First-principles data

trigonal Mo2Co2NiSi4 (P3m1)
functional: PBEsol
electronic density of states near the Fermi level (within about 0.2 eV): 0.488 states/eV per atom
GH: 56.94 GPa
Young's modulus (Voigt–Reuss–Hill average): 156.2 GPa
C11: 268.9 GPa
C12: 179.3 GPa
C13: 149.7 GPa

defect stannite ZnGa2S4 (101) surface, d_slab = 18.6 Å
functional: PBE
E_vac − E_VBM: 6.27 eV

NiAs-type CrTe (11-20) surface (P63/mmc), d_slab = 8.1 Å
functional: LDA
workfunction: 4.47 eV

tetragonal RuNiGe2 (P4/mmm)
functional: PBE
electronic density of states near the Fermi level (within about 0.2 eV): 0.497 states/eV per atom
average electron speed at the Fermi level: 4.297 10⁵ m/s

trigonal Cs3Sn2PbI9 (P-3m1)
functional: SevenNet-0 (machine-learned potential)
cell volume per atom: 50.5 Å³ per atom

tetragonal CeB2C2 (P4/mbm)
functional: PBE
maximum atom-resolved spin moment: 0.579 Bohr magnetons
measured: ordered moment 1.5 μB (for Ce, 4.7 K, neutron powder diffraction)

RbKTc2O8 (I-4)
functional: WC
remark: doubtful
mh* (harmonic average over directions): 5.801 mₑ

rhombohedral NaBiTiSnO6 (R3)
functional: PBEsol
density: 6.711 g/cm³
mean nearest-neighbour (NN) spacing: 2.055 Å
length of lattice vector a: 5.526 Å
c-axis length: 13.88 Å
mean interatomic distance between titanium and its 3 nearest neighbouring atoms: 1.930 Å
mean interatomic distance between tin and its 3 nearest neighbouring atoms: 2.029 Å

rock-salt NaCl (Fm-3m), (110) surface, 4.0 Å film
functional: PBE+D3(BJ)
E_vac − E_VBM: 6.55 eV
measured: NaCl (Fm-3m): ionisation energy 9 eV

hcp Ir, neutral lattice vacancy, supercell size: 36 atoms, reference: pure elements
functional: SevenNet-l3i5 (machine-learned potential)
E_f: 1.07 eV
measured: Ir (Fm-3m): vacancy formation energy 1.97 eV

cubic MnPtSb (110) surface (F-43m), d_slab = 6.6 Å
functional: PBEsol
workfunction: 4.44 eV

cubic BN (F-43m)
functional: GFN1-xTB (tight binding)
GH: 359.3 GPa
Young's modulus (Voigt–Reuss–Hill average): 824.6 GPa
C11: 752.0 GPa
C12: 208.6 GPa
C44: 433.3 GPa
measured: shear modulus 405 GPa (cubic (c-BN)), Young's modulus 850 GPa (cubic, polycrystal, bulk, 100 nm indent depth, nanoindentation), C11 820 GPa, C12 190 GPa (cubic (c-BN)), C44 480 GPa